Computed values

We ran PBE on Ni3Pd (space group P63/mmc) and found that its density is 9.681 g/cm³, its mean distance to the nearest neighbour is 2.517 Å, its lattice constant a is 5.159 Å, its lattice constant c is 4.204 Å and its shortest distance from Pd to another atom is 2.580 Å.
When defect chalcopyrite CdGa2Se4 (space group I-4) is calculated with PBE, the lowest optical phonon at the zone centre (negative if imaginary) is 62.26 cm⁻¹, the mean electronic relative permittivity is 7.450 and the long-wavelength refractive index (mean over directions) is 2.729. Experiment gives it an electronic permittivity of 6.2 (along c).
When Cu1 In4 (space group I4/mmm) is calculated with PBEsol, the volume is 22.0 Å³ per atom.
When C3 Sn1 (space group P-4m2) (-1.6% uniaxial strain along [001]) is calculated with PBE, the volume is 10.3 Å³ per atom.
We ran r2SCAN on AlB2-type VB2 (space group P6/mmm) (at 16 GPa) and found that its theoretical band gap is 0.00 eV. As measured, VB2 (P6/mmm) at ambient pressure has a band gap of 0 eV (a metal, no gap).
When La2MnSnO6 (space group C2/m) is calculated with PBEsol, the mean electron effective mass is 0.52 electron masses.
When S1 Se3 Sn2 (space group P3m1) is calculated with MS2, the density of states within about 0.2 eV of the Fermi level is 0.358 states/eV per atom.
We ran rigid-ion Morse (force field) on MgO (space group F-43m) and found that its shear modulus (Hill average) is 29.96 GPa, its Young's modulus (Hill average) is 83.04 GPa, its elastic constant C11 is 135.6 GPa, its elastic constant C12 is 114.2 GPa and its elastic constant C44 is 57.88 GPa. Measurements on MgO (Fm-3m) find a shear modulus of 131 GPa and a Young's modulus of 310 GPa (at room temperature, on a single crystal).
We ran GW (G₀W₀@PBEsol) on Hg1 Mg1 S2 (space group R3m) and found that its theoretical band gap is 1.48 eV.
When As2 Ta1 W1 (space group Pmm2) (-1.5% uniaxial strain along [001], other dimensions held) is calculated with PBEsol, the mean distance to the nearest neighbour is 2.557 Å, the shortest distance from Ta to its first shell of neighbours is 2.571 Å and the longest distance from Ta to its first shell of neighbours is 2.573 Å.
We ran PBEsol on Nb1 Si4 W1 (space group Amm2) (+2.4% biaxial strain in the (010) plane) and found that its density of states within about 0.2 eV of the Fermi level is 0.590 states/eV per atom and its mean in-plane stress, positive in tension is 6.029 GPa.
We ran LDA on Cl6 Cs1 Rb1 Sn2 (space group P4/mmm) and found that its formation energy is -1.56 eV per atom.